{"formula": "Ga3PAs2", "sg": "P3m1", "xc": "GW (G₀W₀@PBE)", "calculated smallest direct gap [eV]": 0.955}
{"formula": "Rb2PdC2", "sg": "P-3m1", "case": "-0.75% biaxial strain in the (0001) plane", "xc": "r2SCAN", "calculated smallest direct gap [eV]": 1.709, "experimental value": "unstrained Rb2PdC2 (P-3m1): smallest direct gap 2.77 eV (powder, diffuse reflectance)"}